Computed values

Task: estimate the SevenNet-l3i5 (machine-learned potential) result for rhombohedral AgLiTaNbO₆ (R3, rhombohedral).
Answer: cell volume per atom 12.0 A^3/atom

Q: What does r²SCAN give for In2GaAl2P5 (R3m) (+3.6% uniaxial strain along [1-100], other dimensions held) (remark: doubtful)?
A: The static dielectric constant ε0 is 11.6.

Task: estimate the PBE+U result for orthorhombic Hg₄MnB₂O₆ (Pnnm, orthorhombic).
Answer: cell volume per atom 16.2 A^3/atom

Task: estimate the GGA-PBEsol result for FeBi (Cmcm) (remark: not the ground state).
Answer: magnetization M 0.00 μB per atom

Task: estimate the AM05 result for rhombohedral YAlO₃ (R32, rhombohedral).
Answer: electron effective mass m* 0.40 m_e

Task: estimate the PET-OMAD-S (machine-learned potential) result for monoclinic W₆C₅ (C2/m, monoclinic).
Answer: B0 368 GPa

Task: estimate the LDA result for monoclinic Ni₂GeSi (P2₁/m, monoclinic) (+1.6% equibiaxial strain in (100), other strain components zero).
Answer: density of states within about 0.2 eV of the Fermi energy 0.312 states/eV per atom

Task: estimate the HSE06@PBE result for rhombohedral CsPt₂Se₃ (R3̄m, rhombohedral).
Answer: theoretical minimum direct band gap 1.777 eV

Q: What does SevenNet-0 (machine-learned potential) give for cubic Ca₆TiO₈ (Fm3̄m, cubic) (remark: without LO-TO splitting)?
A: The top zone-centre optical mode is 548 1/cm.

Task: estimate the PBE+D3(BJ) result for hexagonal HfSeTe (P6̄m2, hexagonal) (keeping the MoSeTe lattice).
Answer: density of states within about 0.2 eV of the Fermi energy 0.688 states/eV per atom

Q: What does GGA-PBEsol give for trigonal Sc₂GaN₃ (P3̄m1, trigonal)?
A: The calculated density is 5.267 g/cm³, the average nearest-neighbor distance is 2.185 Å, the cell length a is 3.128 Å, the length of lattice vector c is 7.503 Å and the average nearest-neighbor distance at the 6-coordinate Ga site is 2.157 Å.

Task: estimate the r²SCAN result for monoclinic CaGa₂C₂ (P2/m, monoclinic) (remark: doubtful).
Answer: formation enthalpy 0.40 eV/atom

Task: estimate the HSE result for tetragonal Ag₄HfS₄ (I4̄2m, tetragonal).
Answer: theoretical E_gap 2.16 eV

Task: estimate the PET-OMAD-S (machine-learned potential) result for rhombohedral ZrSn₃S₈ (R3̄m, rhombohedral) (remark: without LO-TO splitting).
Answer: top zone-centre optical mode 322 1/cm

Q: What does PBE+D3(BJ) give for MoSeTe (P-6m2)?
A: The cell volume per atom is 21.8 A^3/atom.

Q: What does r²SCAN give for cubic LaTiO₃?
A: The density of states within about 0.2 eV of the Fermi energy is 0.396 states/eV per atom.

Q: What does PET-OMat-S (machine-learned potential) give for tetragonal Zn₃Se₂ (P4mm, tetragonal)?
A: The formation enthalpy is -0.25 eV/atom.

Task: estimate the PET-OMat-S (machine-learned potential) result for NaTaN2 (R-3m).
Answer: cell volume per atom 14.3 A^3/atom

Task: estimate the r²SCAN result for hexagonal BaSrPt₂O₆ (P6̄m2, hexagonal).
Answer: formation enthalpy -1.68 eV/atom

Q: What does LAK give for NaLaHfTiO6 (F-43m)?
A: The theoretical minimum direct band gap is 3.048 eV.

Task: estimate the MACE-MPA-0 (machine-learned potential) result for Ta3Sn (Pm-3n) (+1.2% biaxial strain in the (001) plane).
Answer: cell volume per atom 18.9 A^3/atom
As measured, unstrained Ta3Sn (Pm-3n) has a volume of 18.36 Å³/atom (diffraction).

Task: estimate the AM05 result for TaHf2N3 (P-6m2).
Answer: density of states within about 0.2 eV of the Fermi energy 0.567 states/eV per atom

Q: What does GGA-PBE give for KAs4O6I (P6/mmm) (+0.5% biaxial strain in the (0001) plane)?
A: The direction-averaged hole mass mh (harmonic mean) is 1.116 m_e, the strain energy is 0.432 meV/atom and the average in-plane normal stress (+ tensile, − compressive) is 0.818 GPa.

Q: What does PET-OMat-S (machine-learned potential) give for orthorhombic ZrNiGeSi (Pmn2₁, orthorhombic) (remark: without LO-TO splitting)?
A: The top zone-centre optical mode is 344 1/cm.